DFT results

PET-OMat-S (machine-learned potential) gives OsAsP (#18) ((2+2) SL) a volume per atom of 16.2 Å³ per atom. In experiments on MgGeO3 (C2/c), the volume is 10.88 Å³/atom (293 K, diffraction). SevenNet-l3i5 (machine-learned potential) predicts that MgGeO$_3$ (magnesium metagermanate) (#8) has a volume per atom of 11.3 Å³ per atom. GGA-PBE gives ordered InAl$_{0.5}$Ga$_{0.5}$O$_3$ (#146) a volume per atom of 11.0 Å³ per atom. SevenNet-l3i5 (machine-learned potential) gives AgCu$_3$Ni$_2$AlSn (#25) ((1+1) SL) a volume per atom of 13.8 Å³ per atom. GGA-PBE predicts that Pd$_2$BiSn (#187) has a volume per atom of 22.0 Å³ per atom. MACE-MPA-0 (machine-learned potential) gives AgCuNiSn (#6) ((2+2) SL) a volume per atom of 15.6 Å³ per atom. GGA-PBEsol predicts that Hf2ZrSnH8 (R-3m) (1 + 1 superlattice) has a volume per atom of 9.8 Å³ per atom. GGA-PBEsol gives CoPt$_2$Ni$_2$ (#160) a volume per atom of 12.6 Å³ per atom.